Computed values

PET-OMat-S (machine-learned potential) predicts that tetragonal LaOF has a volume of 16.3 Å³ per atom. Experiment gives it a volume of 16.32 Å³/atom (diffraction).
SevenNet-0 (machine-learned potential) gives trigonal C4 Si3 Ti1 (#156) a bulk modulus of 202 GPa.
GGA-PBE gives hexagonal zirconium molybdenum nitride (ZrMoN2) (#187) a density of states within about 0.2 eV of the Fermi level of 0.525 states/eV per atom and a mean Fermi velocity of 2.468 10⁵ m/s.
HSE06@PBE gives SnSi4C5 (P3m1) a calculated smallest direct gap of 3.389 eV.
GGA-PBEsol gives Au7Cu (C2/m) (+3% biaxial strain in the (100) plane) a lattice constant a of 9.640 Å, a lattice constant b of 5.925 Å, a lattice constant c of 5.115 Å, a density of 17.57 g/cm³, a mean distance to the nearest neighbour of 2.782 Å and a shortest distance from Au to its first shell of neighbours of 2.728 Å.
optB86b-vdW predicts that half-Heusler MnPdSb (#216) has a volume of 19.6 Å³ per atom. As measured, it has a volume of 20.16 Å³/atom (diffraction).
GGA-PBEsol gives rhombohedral Cl3 Cs2 Ge1 I3 (#160) (uniaxial strain ∥ [0001]: -0.75%) a mean transverse strain of 0.129 %.
GGA-PBEsol predicts that tetragonal Ge1 Li2 Pb1 S4 (#82) has a mean electron mass of 0.92 electron masses.
PBEsol+D3(BJ) gives orthorhombic ordered Sn0.5Si0.5O2 (#65) ((001)-plane biaxial strain: +0.75%) a calculated smallest direct gap of 1.642 eV.
rigid-ion Morse (force field) gives SnGeO4 (Cmmm) (+1.5% shear strain between [100] and [001]) (remark: without LO-TO splitting) a top optical phonon of 918 cm⁻¹.
PET-MAD-S 1.6 (machine-learned potential) predicts that tetragonal ordered In0.125Al0.875N (#123) ((001)-plane biaxial strain: +3%) has an energy relative to the unstrained cell of 19.39 meV/atom and a mean in-plane stress, positive in tension of 11.05 GPa.
SCAN predicts that an isolated sheet of Al1 Ga1 In2 Se2 Te2 (remark: doubtful) has an ionization potential of 5.97 eV.